Simulation summary

Within GGA-PBEsol, NaLaZr2O6 (P4/mmm) is found to have an E_f of -3.23 eV atom⁻¹. Within SOGGA, AlC2InMo4 (P-6m2, #187) is found to have an average volume per atom of 13.6 Å³/atom. Mo2V (P-3m1, #164) was studied in MS0, where its calculated band-gap energy equals 0.00 eV. Al5Cu4Ru (P4/mmm, #123) was studied in GGA-PBEsol, where its N(E) within ~0.2 eV of EF equals 0.217 states/eV per atom, its GH equals 67.31 GPa, its VRH Young's modulus equals 174.9 GPa, its elastic stiffness coefficient c11 equals 198.9 GPa, its elastic stiffness coefficient c12 equals 122.0 GPa and its elastic stiffness coefficient c13 equals 112.8 GPa. Cd2Ni3Pt3 (Pmmm, #47) (moments aligned ferromagnetically) was studied in BLYP, where its calculated band-gap energy equals 0.00 eV. Br6PtSr (R-3m, #166) was studied in HSE06+D3, where its average volume per atom equals 34.6 Å³/atom. Within LDA, Au2InGaTe4 (I-42m) (remark: doubtful: it includes the strain energy of another functional's geometry) is found to have an E_f of -0.17 eV atom⁻¹. full-Heusler Co2GaZr was studied in SOGGA, where its E_f equals -0.50 eV atom⁻¹. Within rSCAN, CoFeTi2 (P4/mmm, #123) (in the Ti2FeIr lattice) (remark: doubtful) is found to have a N(E) within ~0.2 eV of EF of 0.567 states/eV per atom, an average electron speed at the Fermi level of 3.999 10⁵ m/s, a near-EF spin polarization of 1.17 % and a largest on-site spin moment of 2.160 μB. TiW4 (I4/m, #87) was studied in PET-OMat-S (machine-learned potential), where its lowest zone-center optical phonon frequency (negative if imaginary) equals 147.2 1/cm. rhombohedral GaLaO3 (shear strain of +3.6% between the [0001] and [1-100] directions) was studied in HSE, where its effective mass of electrons equals 0.46 mₑ. Within PET-OMat-S (machine-learned potential), Co3PtSi4Zr2 (P-4m2, #115) is found to have a lowest zone-center optical phonon frequency (negative if imaginary) of 87.72 1/cm. Within MS1, MnReIr8 (P4/m) (spins parallel) is found to have a largest on-site spin moment of 3.160 μB. CrO2Zn (R-3m, #166) (in the MoZnO2 lattice) was studied in PBEsol+DMFT, where its maximum long-time d-shell magnetic moment in the paramagnetic phase equals 2.680 μB and its highest instantaneous on-site magnetic moment of the d electrons equals 2.903 μB. Within GGA-PBEsol, Co4Ir2MoTa (Cmmm, #65) (-0.75% [001] uniaxial strain) is found to have a N(E) within ~0.2 eV of EF of 0.805 states/eV per atom, a near-EF spin polarization of 9.13 %, a largest on-site spin moment of 0.145 μB, a ΔE vs. the undeformed cell of 0.766 meV per atom and a longitudinal stress in uniaxial tension (+) or compression (−) of -2.436 GPa. Within MACE-MPA-0+D3(BJ) (machine-learned potential), Bi2TeO6 (Cmce) is found to have an average volume per atom of 13.8 Å³/atom. Sr2FeNbO6 (C2/m) (+2.4% uniaxial strain along [010]) was studied in HISS (remark: not the ground state), where its largest on-site spin moment equals 4.242 μB, its ΔE vs. the undeformed cell equals 5.696 meV per atom and its longitudinal stress in uniaxial tension (+) or compression (−) equals 6.168 GPa. Within r²SCAN, CdSe4Zn (P2_1/c, #14) is found to have an E_f of -0.44 eV atom⁻¹. Within r²SCAN+rVV10, Ba2NiSi2Zn3 (P3m1, #156) is found to have an E_f of -0.28 eV atom⁻¹. Within r²SCAN, alpha-Zr is found to have a N(E) within ~0.2 eV of EF of 0.887 states/eV per atom and an average electron speed at the Fermi level of 3.384 10⁵ m/s. Experiment gives unstrained Cu2S4SnZn (I-4) a volume of 20.02 Å³/atom (293 K, diffraction). Within SG4, kesterite-type Cu2S4SnZn (-1.2% [110] uniaxial strain) is found to have an average volume per atom of 19.3 Å³/atom. Ag4GePbSe2Te4 (Cm, #8) was studied in PET-MAD-S 1.6 (machine-learned potential) (remark: without LO-TO splitting), where its highest-frequency Γ mode without LO–TO splitting equals 258 1/cm. Within HSE, Cl5Cs2Tl (I4mm, #107) is found to have a calculated minimum direct band gap of 3.699 eV and an orientationally averaged effective hole mass (harmonic average) of 2.786 mₑ. CdPd2 (P6_3/mmc, #194) was studied in PET-OMat-S (machine-learned potential) (remark: without LO-TO splitting), where its highest-frequency Γ mode without LO–TO splitting equals 189 1/cm. Within MACE-MPA-0 (machine-learned potential), BGaN2 (P3m1, #156) is found to have an E_f of -0.43 eV atom⁻¹. Within HSE, Al3GaLa2Pd4 (P-4m2, #115) (-2.4% [001] uniaxial strain) is found to have a calculated band-gap energy of 0.00 eV. C3Mo4Ta2 (C2/m, #12) (-0.8% equibiaxial strain in (001)) was studied in GGA-PBEsol, where its N(E) within ~0.2 eV of EF equals 0.427 states/eV per atom, its ΔE vs. the undeformed cell equals 2.696 meV per atom and its average in-plane stress (tensile positive) equals -3.962 GPa. BaBrTe (Immm, #71) was studied in LDA (remark: doubtful: it includes the strain energy of another functional's geometry), where its E_f equals -1.83 eV atom⁻¹. GaAl3SbPAs2 (Imm2) (Imm2 order with 50% unlike pairs) was studied in r²SCAN, where its average volume per atom equals 23.8 Å³/atom. Co3Mn2Si (P6_3/mmc, #194) was studied in r²SCAN, where its elastic stiffness coefficient c13 equals 81.64 GPa, its elastic stiffness coefficient c33 equals 309.3 GPa, its elastic stiffness coefficient c44 equals 62.80 GPa, its largest on-site spin moment equals 3.774 μB, its Poisson's ratio (Voigt–Reuss–Hill average) equals 0.281 and its longitudinal wave speed cL in a polycrystal equals 6.184 km s⁻¹. Within HSE, Al3AsGa4P6 (R3m, #160) is found to have a calculated minimum direct band gap of 2.482 eV. Within r²SCAN, Zr10CrW (P-1) (+1.6% biaxial strain in the (001) plane, other dimensions held) is found to have a mean distance to the closest neighbouring atom of 2.859 Å and a d_min(Zr–first shell) of 2.744 Å.